Simulation summary

RhNi4CuAl6 in Amm2, orthorhombic by r²SCAN → lattice constant a 2.879 Å, lattice constant b 5.842 Å, lattice constant c 17.41 Å
ordered In0.2Ga0.8P0.4Sb0.6 in Cm, monoclinic, Pb atom occupying a Ga lattice site (PbGa) (next to 1 P and 3 Sb), substitution level 1/12 by r²SCAN → lattice constant a 7.237 Å, lattice constant b 21.65 Å, lattice constant c 4.209 Å, mean distance from the doped site to its 4 nearest neighbours 2.861 Å, change in volume per atom 2.502 %
Fe2Pd6Au in Fmmm, orthorhombic by r²SCAN → lattice constant a 3.929 Å, lattice constant b 11.44 Å, lattice constant c 11.80 Å
ScTe3 in P21/m, monoclinic by r2SCAN+D3(BJ) → lattice constant a 4.208 Å, lattice constant b 4.255 Å, lattice constant c 12.63 Å, density 6.371 g/cm³, mean distance to the nearest neighbour 2.995 Å, mean distance from Te to its 5 nearest neighbours 3.056 Å
CuInSiO4 in Imma, orthorhombic, Ga atom occupying a Si lattice site (GaSi), substitution level 1/6 by r²SCAN → lattice constant a 5.779 Å, lattice constant b 6.814 Å, lattice constant c 7.845 Å, mean distance from the doped site to its 4 nearest neighbours 1.886 Å, change in volume per atom 0.128 %
Pd8Te, (110) film, about 12 Å thick by GGA-PBEsol → lattice constant a 3.990 Å, lattice constant b 11.70 Å, mean distance to the nearest neighbour 2.710 Å, height between the outermost atoms 9.728 Å
SrPdAg4 in F-43m, cubic, Y atom occupying a Sr lattice site (YSr), substitution level 1/4 by r²SCAN → lattice constant a 7.849 Å, mean distance from the doped site to its 16 nearest neighbours 3.154 Å, change in volume per atom 0.200 %
LaHfNO2 in I212121, orthorhombic by r²SCAN → lattice constant a 5.856 Å, lattice constant b 5.864 Å, lattice constant c 8.103 Å
ScRh3 in Pm-3m, cubic by r²SCAN → lattice constant a 3.896 Å, density 9.934 g/cm³, mean distance to the nearest neighbour 2.755 Å, shortest distance between two atoms 2.755 Å; vs experiment: a = 3.898 Å (ordered Cu3Au type)
Cu2ZnSiS2Te2 in Fmm2, orthorhombic, I atom occupying a Te lattice site (ITe), substitution level 1/8 by r²SCAN → lattice constant a 7.853 Å, lattice constant b 8.054 Å, lattice constant c 11.28 Å, mean distance from the doped site to its 4 nearest neighbours 2.736 Å, change in volume per atom 1.212 %
Hg5ZnS6 in P3m1 by r²SCAN → lattice constant a 4.116 Å, lattice constant c 20.37 Å
BaGa2Al4, (110) thin film, ~9 Å thick, indexed on the ordered crystal's axes by GGA-PBEsol → lattice constant a 4.430 Å, lattice constant b 7.611 Å, mean distance to the nearest neighbour 2.712 Å, height between the outermost atoms 7.551 Å
PtPd3Te8 in P-3m1, trigonal, In atom occupying a Pd lattice site (InPd) (site 2 of 2), substitution level 1/9 by r²SCAN → lattice constant a 4.077 Å, lattice constant c 21.48 Å, mean distance from the doped site to its 6 nearest neighbours 2.938 Å, change in volume per atom 1.907 %
Ca5Pd2 in C2/c, monoclinic by r²SCAN → lattice constant a 16.50 Å, lattice constant b 6.694 Å, lattice constant c 7.683 Å, density 3.261 g/cm³, mean distance to the nearest neighbour 2.941 Å, β of the conventional cell 97.28 °; vs experiment: a = 16.694, b = 6.708, c = 7.704 Å (cell quoted from ICSD 619503, on the paper's own axes)
PdNiGe in P4/nmm, tetragonal, Fe atom occupying a Ni lattice site (FeNi), 12.5% Fe-doped by r²SCAN → lattice constant a 3.606 Å, lattice constant c 6.231 Å, mean distance from the doped site to its 12 nearest neighbours 2.601 Å, change in volume per atom 0.086 %
Hf2TaS4Se2 in P-3m1, trigonal, Cl atom occupying a S lattice site (ClS) (site 2 of 2), substitution level 1/16 by r2SCAN+D3(BJ) → lattice constant a 3.573 Å, lattice constant c 18.08 Å, mean distance from the doped site to its 3 nearest neighbours 2.641 Å, change in volume per atom -0.097 %